Simulation summary

Y2ScBN4 [Pmmm, orthorhombic] | HSE06 | computed E_g (direct): 0.671 eV
Ag3LaGa2O6 [C2/m], -1% uniaxial strain along [100] | HSE06 | computed E_g (direct): 2.266 eV | elastic strain energy: 0.659 meV/atom | uniaxial tensile stress (negative in compression): -1.501 GPa
sodalite-type Sr4Al6O12S | HSE06 | computed E_g (direct): 4.481 eV
RaO [F-43m] | HSE06 | computed E_g (direct): 3.986 eV | polycrystalline shear modulus in the Voigt-Reuss-Hill approximation: 9.77 GPa | Young's modulus E in the Hill approximation: 27.48 GPa | relative energy (rocksalt phase = 0): 41.23 meV/atom | isotropic Poisson ratio (VRH): 0.406 | longitudinal sound speed in the polycrystalline material: 2.945 km s⁻¹
Li4NiPtSe4 [Cm, monoclinic] | GW (G0W0 from r²SCAN) | computed E_g (direct): 1.574 eV
Ga6PAs5 [C2, monoclinic], +3% strain along the [100] axis, no transverse cell relaxation | DD-RSH-CAM | computed E_g (direct): 1.226 eV
C31H16Br2N9 [P-1, triclinic], under 3 GPa pressure | r²SCAN+D3(BJ) (remark: doubtful: the gap is so narrow that the bands may be crossed or inverted) | computed E_g (direct): 0.103 eV
CH7N7O4 [Pc, monoclinic], under 4 GPa pressure | DD-r²SCANH | computed E_g (direct): 5.119 eV
Ba4Bi2O [I4mm] | vdW-DF-cx | computed E_g (direct): 0.847 eV
MgTe [Fm-3m, cubic] | HSE06+D3 | computed E_g (direct): 3.132 eV; vs experimental value: MgTe (F-43m): band gap = 3.6 eV
WOBr4 [I4, tetragonal], -2.25% equibiaxial strain in (001) | B3PW91 | computed E_g (direct): 2.067 eV
WMo2Se4Te2 [P3m1], +2.4% uniaxial strain along [11-20] | r²SCAN+D3(BJ) | computed E_g (direct): 0.582 eV